Calculated properties

At the r²SCAN+rVV10 level, tetragonal Zn2AsBr (I-42d, #122) shows an atomic volume of 24.4 Å³ per atom.
According to r²SCAN+rVV10, monoclinic SrY2Te4 (strontium yttrium telluride) (P2/m, #10) has an atomic volume of 36.4 Å³ per atom.
According to r²SCAN, CoNi2Cu (R-3m) has an atomic volume of 10.8 Å³ per atom.
At the GGA-PBEsol level, rhombohedral intermetallic Na2Zn11Al6 (R-3m, #166) shows an atomic volume of 16.3 Å³ per atom.
According to r²SCAN+D4, ZrTiTe4 (P-3m1) has an atomic volume of 29.4 Å³ per atom.
At the HSE level, tetragonal zinc aluminum telluride (ZnAl2Te4) (I-42m, #121) shows an atomic volume of 30.9 Å³ per atom.
At the r²SCAN level, tetragonal HgTaO3 (mercury tantalum oxide) (P41212, #92) shows an atomic volume of 14.9 Å³ per atom.
According to r²SCAN, triclinic Li8Al6Ti7Nb8WO50 (P1, #1) (NM calculation) has an atomic volume of 11.6 Å³ per atom.
At the r²SCAN+rVV10 level, rhombohedral HgHf3Te6 (mercury hafnium telluride) (R3m, #160) shows an atomic volume of 31.2 Å³ per atom.
At the r²SCAN+rVV10 level, orthorhombic La2Ac4O6Te3 (Fmmm, #69) shows an atomic volume of 23.6 Å³ per atom.
According to r²SCANh, ZrSnO3 (R-3) has an atomic volume of 18.2 Å³ per atom.
According to r²SCAN+rVV10, Rb2MgGeTe4 (C2/c) has an atomic volume of 38.5 Å³ per atom.
According to GGA-PBEsol, cubic indium(II) telluride (InTe) (Fm-3m, #225) has an atomic volume of 29.2 Å³ per atom. Measurements on InTe (Fm-3m) find a volume of 29.22 Å³/atom (diffraction).
At the r²SCAN level, orthorhombic AlGe2P (Pmm2, #25) shows an atomic volume of 21.7 Å³ per atom.
According to r²SCAN+rVV10, monoclinic CsSbH (C2/m, #12) has an atomic volume of 40.4 Å³ per atom.
At the r²SCAN level, monoclinic GaGeO2N (C2/m, #12) shows an atomic volume of 10.4 Å³ per atom.
At the r²SCAN level, monoclinic Ca2LaTaO6 (calcium lanthanum tantalum oxide) (P21, #4) shows an atomic volume of 13.6 Å³ per atom.
According to r²SCAN, LiAgPbTe2 (P3m1) has an atomic volume of 28.5 Å³ per atom.
According to r²SCAN, cubic intermetallic LiNi3 (Pm-3m, #221) has an atomic volume of 10.5 Å³ per atom.
At the r²SCAN+rVV10 level, monoclinic In6Ga2SeS7 (Pm, #6) shows an atomic volume of 23.4 Å³ per atom.
According to r²SCAN, tetragonal ZnMn4Fe3N8 (zinc manganese iron nitride) (P-4m2, #115) has an atomic volume of 10.8 Å³ per atom.
At the r²SCAN+rVV10 level, trigonal Ga2PSe (P3m1, #156) shows an atomic volume of 22.2 Å³ per atom.
According to r²SCAN, orthorhombic CaHgTi2O6 (calcium mercury titanium oxide) (Pmn21, #31) has an atomic volume of 11.4 Å³ per atom.
According to r²SCAN, rhombohedral MgGa2SiN4 (R-3, #148) has an atomic volume of 16.3 Å³ per atom.
At the r²SCAN level, rhombohedral CuGeSi3As3 (R3m, #160) shows an atomic volume of 20.8 Å³ per atom.
At the r²SCAN+U level, Ni4CoO8 (R-3m) shows an atomic volume of 10.4 Å³ per atom.
According to optB86b-vdW, rhombohedral Nb3As2Te2 (R-3m, #166) has an atomic volume of 21.3 Å³ per atom.
According to r²SCAN, tetragonal AgMg2GaS4 (silver magnesium gallium sulfide) (I-42m, #121) has an atomic volume of 22.1 Å³ per atom.
At the r²SCAN level, cubic ZnSc15N16 (zinc scandium nitride) (Im-3m, #229) shows an atomic volume of 11.3 Å³ per atom.
At the r²SCAN+rVV10 level, NaCaSnBrCl4 (Cm) shows an atomic volume of 29.6 Å³ per atom.
At the r²SCAN+U level, monoclinic Y2Cu3O6 (yttrium copper oxide) (C2/m, #12) shows an atomic volume of 12.3 Å³ per atom.
At the r²SCAN level, V7S13 (R3) shows an atomic volume of 17.8 Å³ per atom.